Simulation summary

Crystal & Symmetry & Case & Method & Remark & Result & measured \\
\hline
Nb1 Si2 Ti1 & Cmmm & - & WC & doubtful: it includes the strain energy of another functional's geometry & formation enthalpy -0.49 eV per atom & - \\
ordered Hf$_{0.5}$Zr$_{0.5}$SSe & Cm & isolated sheet, 2-layer-thick film & HSE06@PBE & doubtful & conduction band minimum below the vacuum level 4.82 eV & - \\
ZrSi2-type HfSi$_{2}$ & - & - & DFT (PBE) & - & lattice parameter a 3.682 angstrom; length of lattice vector b 14.60 angstrom; length of lattice vector c 3.658 angstrom; density ρ 7.927 g/cc; average nearest-neighbour interatomic distance 2.571 angstrom; min. internuclear distance 2.417 angstrom & a = 3.672, b = 14.57, c = 3.641 Å (diffraction, on the paper's own axes), density 8.03 g/cm³ (orthorhombic, theoretical (X-ray) density) \\
La1 O3 Y1 (11$\bar{2}$0) surface & P3m1 & 7.6 Å thick layer & DFT (PBE) & - & computed minimum direct energy gap 3.091 eV & - \\
Lu1 Y1 (10$\bar{1}$0) surface & R$\bar{3}$m & 4.0 Å thick layer & DFT (PBEsol) & - & DOS near E$_{F}$ (about ±0.2 eV) 2.417 states/eV per atom & - \\
Ba1 Cd1 F1 P1 (100) surface & P4/nmm & 8.7 Å thick layer & hybrid DFT (HSE06) & - & computed minimum direct energy gap 1.778 eV & - \\
hexagonal close-packed Os & - & Ru substitutional, substituted fraction x = 1/36 & DFT (PBE) & - & substitutional energy -0.04 eV & - \\
Al1 La1 O3 & Cmcm & neutral Al vacancy defect (site 2 of 2), supercell of 30 atoms & DFT (PBEsol) & - & average nearest-neighbor outward relaxation at the defect site 0.085 angstrom; largest atomic shift in the host crystal 0.254 angstrom & - \\